Formula, Symmetry, Case, Functional, Remark, Highest optical phonon frequency at Γ [cm^-1], experimental value
Ga₂SrSe₂Te₂, Cccm, -, DFT (PBEsol), without LO-TO splitting, 260, -
Li₂O, Fm3̄m, uniaxial [001] strain of +4.5%, BEEF-vdW, without LO-TO splitting, 528, "unstrained Li2O (antifluorite, Fm-3m): highest zone-centre phonon = 520 cm⁻¹ (powder, Raman spectroscopy)"
CN, Pnnm, "uniaxially strained by +1% along [010], zero transverse strain", r2SCAN meta-GGA, without LO-TO splitting, 1343, "unstrained CN (Pbca): highest zone-centre phonon = 2340 cm⁻¹ (20 K, Raman spectroscopy)"
galena (PbS), Fm3̄m, uniaxial [110] strain of +0.5%, DFT (PBEsol), without LO-TO splitting, 69, unstrained PbS (Fm-3m): highest zone-centre phonon = 65 cm⁻¹ (at 300 K)
IrRhZnGa, F-43m, -3% biaxial strain in the (110) plane, r2SCAN meta-GGA, without LO-TO splitting, 266, -
B2 GaCo, -, under +4.5% shear between [001] and [110], SevenNet-l3i5 (machine-learned potential), without LO-TO splitting, 273, -
NaAl2BiO6, R3, -, r2SCAN meta-GGA, without LO-TO splitting, 741, -
NbGaBa₂O₆, I4/mmm, using the Sr₂GaNbO₆ cell parameters, r2SCAN meta-GGA, without LO-TO splitting, 848, -
Sb4Se3, R-3m, -1% uniaxial strain along [1-100], rVV10, without LO-TO splitting, 183, -
MoNbSi₄C₆, P3m1, -, DFT (PBEsol), without LO-TO splitting, 781, -
HgPd₃, I4/mmm, using the Pd₃In cell parameters, r2SCAN meta-GGA, without LO-TO splitting, 195, -
Bi3AsSe6, R3m, +2% biaxial strain in the (0001) plane, SevenNet-0+D3(BJ) (machine-learned potential), without LO-TO splitting, 174, -